AlBP2 (P-6m2) | PBE+D3(BJ) | V/N: 17 Å3/atom
Cu2MnSiO4 (Pc) | PBE+U | V/N: 13 Å3/atom
NbWAsP3 (Cm), -1.2% biaxial strain in the (001) plane | DFT-PBEsol | V/N: 15 Å3/atom
rhombohedral CsGeCl3, -0.75% uniaxial strain along [1-100] | DFT-PBE | V/N: 34 Å3/atom
Ta2ZnPb (Pmmm) | DFT-PBE | V/N: 19 Å3/atom
Ti2Pt3Se10 (P-3m1), +2.4% biaxial strain in the (0001) plane | PBE+D3(BJ) | V/N: 21 Å3/atom
WGePbO6 (P2), at 2 GPa | DFT-PBEsol | V/N: 17 Å3/atom
AgGaSeTe (Cm), -1.6% uniaxial strain along [001] | DFT-r2SCAN | V/N: 23 Å3/atom
Gd2SeP (R-3m), +0.5% biaxial strain in the (0001) plane | DFT-PBEsol | V/N: 23 Å3/atom
SnO2 (P-3m1) | PBE+D3 | V/N: 14 Å3/atom; vs measured: SnO2 (P42/mnm): volume 11.92 Å³/atom (diffraction)
MnBr2 (C2/m), at 1.5 GPa | rev-vdW-DF2 | V/N: 25 Å3/atom
PbMg3S4 (R3m) | DFT-PBE | V/N: 26 Å3/atom
Cd3AsSb (Pm-3m) | DFT-PBEsol | V/N: 27 Å3/atom
vacancy-ordered double perovskite Cs2TeI6 | DFT (LDA) | V/N: 41 Å3/atom
PbHgS2 (R-3m) | DFT (LDA) | V/N: 22 Å3/atom
Ca3Ga (Fm-3m) | DFT-PBEsol | V/N: 29 Å3/atom
BiSbSe3 (Cm) | PBE+D3(BJ) | V/N: 27 Å3/atom
TaC (P3m1) | DFT-PBEsol | V/N: 14 Å3/atom; vs measured: TaC (Fm-3m): volume 11.04 Å³/atom (diffraction)
Li3Fe3PdO8 (R-3m), -1.6% biaxial strain in the (0001) plane | MACE-MPA-0 (machine-learned potential) | V/N: 10 Å3/atom
SnSi2Ge3 (Imm2), -1% uniaxial strain along [001] | SevenNet-0 (machine-learned potential) | V/N: 24 Å3/atom
cubic ZnSe, -1.5% biaxial strain in the (001) plane | DFT-r2SCAN | V/N: 22 Å3/atom; vs measured: unstrained ZnSe (F-43m): volume 22.76 Å³/atom (diffraction)
PbZnSnSe4 (I-4) | DFT-PBEsol | V/N: 30 Å3/atom
AgCo3InBi (P-6m2) | DFT-PBE | V/N: 16 Å3/atom
M'-YTaO4 (P2/c), -0.75% biaxial strain in the (001) plane | DFT-PBEsol | V/N: 12 Å3/atom; vs measured: unstrained YTaO4 (P2/c): volume 12.21 Å³/atom (diffraction)
rocksalt PbTe (Fm-3m) | DFT-r2SCAN | V/N: 35 Å3/atom; vs measured: volume 33.60 Å³/atom (diffraction)
ordered ZnS0.5Se0.5 (P3m1) | DFT-PBEsol | V/N: 21 Å3/atom
orthorhombic tridymite (SiO2) (C2221), -1.6% biaxial strain in the (100) plane | DFT-PBEsol | V/N: 15 Å3/atom; vs measured: unstrained SiO2 (C2221): volume 15.08 Å³/atom (diffraction)
B2 NiZr | PET-MAD-S 1.6 (machine-learned potential) | V/N: 16 Å3/atom; vs measured: NiZr (Cmcm): volume 16.65 Å³/atom (diffraction)
Ga3PAs2 (Cc) | GFN1-xTB (tight binding) | V/N: 23 Å3/atom
YbGeP2 (P3m1) | DFT-r2SCAN | V/N: 26 Å3/atom
B2 RuAl | DFT (LDA) | V/N: 13 Å3/atom; vs measured: volume 13.39 Å³/atom (diffraction)
Al3PAs2 (I-4m2), +2.25% uniaxial strain along [100] | PBE+D3(BJ) | V/N: 22 Å3/atom